Calculated properties

We ran CHGNet 0.3.0 (machine-learned potential) on Zr5Ru3 in P4/mmm (-1.5% uniaxial strain along [110]) and found that its frequency of the lowest Γ-point optical mode (negative values denote imaginary frequencies) is 27.28 cm^-1.
We ran Stillinger-Weber (force field) on Hg7S2Se3Te2 in R3m (remark: without LO-TO splitting) and found that its highest optical phonon frequency at Γ is 330 cm^-1.
We ran PET-MAD-S 1.6+D3(BJ) (machine-learned potential) on MgZn3O4 in P-43m (at 8 GPa) and found that its directionally averaged lattice thermal conductivity κ_L at 300 K is 33.40 W/m-K and its directionally averaged lattice thermal conductivity at 300 K without isotope scattering is 37.11 W/m-K.
We ran GFN1-xTB (tight binding) on B4PAs2Sb in Pmm2 and found that its bulk elastic modulus is 150 GPa.
When In4B2As3Sb3 in P3m1 is calculated with PET-MAD-S 1.6 (machine-learned potential), the bulk elastic modulus is 53 GPa.
We ran PET-OMat-S+D3(BJ) (machine-learned potential) on Zn2SnGeN4 in I-4 (-1% uniaxial strain along [001]) and found that its directionally averaged lattice thermal conductivity κ_L at 300 K is 41.59 W/m-K, its lattice contribution to the thermal conductivity normal to the c axis at 300 K is 41.45 W/m-K, its κ_L along the c axis at 300 K is 41.88 W/m-K and its directionally averaged lattice thermal conductivity at 300 K without isotope scattering is 45.21 W/m-K.
We ran PBEsol on wurtzite indium arsenide (-4.5% biaxial strain in the (0001) plane) and found that its frequency of the lowest Γ-point optical mode (negative values denote imaginary frequencies) is 35.19 cm^-1, its directionally averaged lattice thermal conductivity κ_L at 300 K is 14.12 W/m-K, its lattice contribution to the thermal conductivity normal to the c axis at 300 K is 12.21 W/m-K, its κ_L along the c axis at 300 K is 17.95 W/m-K and its directionally averaged lattice thermal conductivity at 300 K without isotope scattering is 14.14 W/m-K. Experiment gives InAs (P63mc) a thermal conductivity of 14 W/(m K) (nanostructure, 70 nm, along c, 295 K, 3-omega on suspended single nanowires).
When Mg2SnSiAs4 in I-4 is calculated with PBEsol, the theoretical E_g^dir is 1.035 eV.
We ran r²SCAN on Lu2Cl3I3 in P-6 (on the lattice of La2Cl3I3) (remark: without LO-TO splitting) and found that its highest optical phonon frequency at Γ is 223 cm^-1.
We ran BLYP+D3(BJ) on KN3 in R-3m and found that its frequency of the lowest Γ-point optical mode (negative values denote imaginary frequencies) is 140.7 cm^-1.
We ran B3PW91 on strontium selenide in Fm-3m (on the lattice of BaSe) and found that its theoretical electronic band gap is 3.5 eV. In the lab, unstrained SrSe (NaCl type, Fm-3m) shows an optical gap of 3.73 eV (300 K, absorption edge).
When Sr2MgZn in P4/mmm (+2.25% shear strain between [100] and [001]) is calculated with PBEsol, the density of states N(E) averaged over approximately E_F ± 0.2 eV is 0.751 states/eV per atom, the Fermi velocity averaged over the Fermi surface is 4.259 10⁵ m/s, the strain energy is 1.231 meV/atom and the tangential stress is 0.537 GPa.